First-principles data

We ran rev-vdW-DF2 on rhombohedral N2 Si1 Zn1 [R3m] ((10-10) biaxial strain, ε = -1.5%) and found that its E(ε) − E(0) is 5.386 meV/atom and its average in-plane stress (tensile positive) is -5.452 GPa. When orthorhombic Mo1 Nb3 Ta2 [Amm2] is calculated with PBEsol, the average volume per atom is 17 Å3/atom. When rhombohedral Ag1 Ba2 Zn3 [R-3m] is calculated with HSE03+SOC, the computed band gap is 0.0 eV. We ran MACE-MPA-0 (machine-learned potential) on tetragonal K1 Na1 O4 Os1 [I-4] (remark: doubtful: it relaxed to a cell whose proportions differ from the given one's by over 8%) and found that its formation energy is -1.5 eV per atom. We ran rMS-RPBEl on cubic Au1 Cu4 Er1 [F-43m] ((001) biaxial strain, ε = -1.2%) (remark: doubtful: the run may have ended in a false, metastable or unconverged electronic or spin state) and found that its D(E) averaged from about 0.2 eV below to about 0.2 eV above E_F is 1.249 states/eV per atom, its spin polarization ratio near the Fermi energy is -54.15 % and its largest single-site spin moment (m_max) is 2.614 μB. We ran LDA on orthorhombic As1 Ca1 Mg1 P1 Sr1 [Cmc2_1] (remark: without LO-TO splitting) and found that its ω_max(Γ) is 316 cm⁻¹. We ran HSE06 on rhombohedral B1 Ca2 Cl1 N2 [R-3m] and found that its computed band gap is 4.1 eV. Experiment gives B1 Ca2 Cl1 N2 (Pnma) a band gap of 3.99 eV (powder, diffuse reflectance). When hexagonal Cu1 Sn1 Ta1 [P6_3/mmc] is calculated with r²SCAN, the average volume per atom is 17 Å3/atom. When rhombohedral I1 Sb1 Sr2 [R-3m] is calculated with HSE06, the formation energy is -1.5 eV per atom. We ran MACE-MPA-0 (machine-learned potential) on rhombohedral Al3 B1 Sb4 [R3m] and found that its formation energy is 0.1 eV per atom. We ran vdW-DF2 on tetragonal ordered In0.5Al0.5P [P-4m2] ((001) biaxial strain, ε = +3%) and found that its average volume per atom is 25 Å3/atom. When rhombohedral ordered GeS0.8Te0.2 [R-3m] is calculated with PET-OMat-S (machine-learned potential), the lowest zone-centre optic mode frequency (negative when imaginary) is -129.1 cm⁻¹. We ran PBEsol on tetragonal Cl4 K1 Mg1 Rb1 [I4mm] and found that its hole effective mass (harmonic mean over directions) is 2.222 m0, its arithmetic mean of the Voigt and Reuss shear moduli is 11.08 GPa, its E_VRH is 28.68 GPa, its elastic tensor component C11 is 45.82 GPa and its elastic tensor component C12 is 9.88 GPa. We ran HSE06 on tetragonal In2 N4 Sc1 Y1 [P4mm] and found that its average volume per atom is 13 Å3/atom. When orthorhombic Ge2 Pt1 [Pnnm] ((001)-plane biaxial strain: +2%, cell clamped out of plane) is calculated with PET-OMAD-S (machine-learned potential) (remark: without LO-TO splitting), the ω_max(Γ) is 220 cm⁻¹. When HfVW2 [Cmmm] is calculated with MACE-MPA-0 (machine-learned potential), the lowest zone-centre optic mode frequency (negative when imaginary) is 75.47 cm⁻¹. When BeZnSn2As4 [I-4] is calculated with PBEsol, the formation energy is -0.2 eV per atom. When Na2NiZnO4 [P2/m] (-1.2% uniaxial strain along [100]) is calculated with HSE06, the lowest zone-centre optic mode frequency (negative when imaginary) is 138.6 cm⁻¹. When orthorhombic Hf1 Pd1 [Cmcm] is calculated with HSE06, the computed band gap is 0.0 eV. When monoclinic Br1 Ca3 Cl1 S2 [Cm] is calculated with PBEsol, the arithmetic mean of the Voigt and Reuss shear moduli is 19.11 GPa, the E_VRH is 47.92 GPa, the ν (Hill average) is 0.253, the longitudinal acoustic velocity (polycrystalline average) is 4.655 km/s and the transverse wave speed c_T in a polycrystalline solid is 2.675 km/s. When rhombohedral As2Te3 (uniaxial [0001] strain of -4.5%) is calculated with HISS, the computed band gap is 0.4 eV. Experiment gives unstrained As2Te3 (C2/m) a band gap of 1.0 eV (298 K). We ran r²SCAN+D4 on hexagonal ordered Fr3SeI0.5Br0.5 [P-6m2] (remark: doubtful: it includes the strain energy of another functional's geometry) and found that its formation energy is -1.4 eV per atom. When trigonal Al1 B1 N1 P1 [P3m1] ((0001) biaxial strain, ε = +0.75%) is calculated with PBEsol, the E(ε) − E(0) is 1.676 meV/atom and the average in-plane stress (tensile positive) is 3.159 GPa. We ran vdW-DF-cx+SOC on orthorhombic Ni5 Pb1 [Cmmm] and found that its D(E) averaged from about 0.2 eV below to about 0.2 eV above E_F is 1.512 states/eV per atom, its largest single-site spin moment (m_max) is 0.147 μB and its maximum magnitude of the site-projected orbital moment is 0.015 μB. When tetragonal Ca1 Hf2 Pt3 [P4/mmm] is calculated with MACE-MPA-0 (machine-learned potential), the bulk modulus B is 110 GPa. We ran MACE-MPA-0 (machine-learned potential) on Ir2ZnGe [Fm-3m] and found that its lowest zone-centre optic mode frequency (negative when imaginary) is 130.8 cm⁻¹. We ran r²SCAN on monoclinic Pb1 S4 Sr2 [P2_1/m] and found that its hole effective mass (harmonic mean over directions) is 0.615 m0. When orthorhombic B3 Ga1 Ta3 [Imm2] is calculated with PBEsol, the transverse wave speed c_T in a polycrystalline solid is 2.878 km/s and the Debye characteristic temperature from elastic data is 415.9 K. We ran r²SCAN on Cd3ZnSe2Te2 [Amm2] and found that its cell length a is 4.392 Å, its b is 8.863 Å, its length of lattice vector c is 12.45 Å, its density is 5.591 g/cm³ and its avg. NN distance r_NN is 2.629 Å. When rhombohedral ordered Cd0.2Hg0.4Zn0.4Se [R3m] is calculated with mTASK, the computed band gap is 0.9 eV. When cubic O6 Ra2 Sb1 Y1 [Fm-3m] is calculated with r²SCAN, the bulk modulus B is 140 GPa. When tetragonal Ag2 Al1 B1 S4 [I-4] ((001) biaxial strain, ε = -1.5%) is calculated with r²SCAN, the out-of-plane strain ε_⊥ for the (001) orientation is 2.106 %.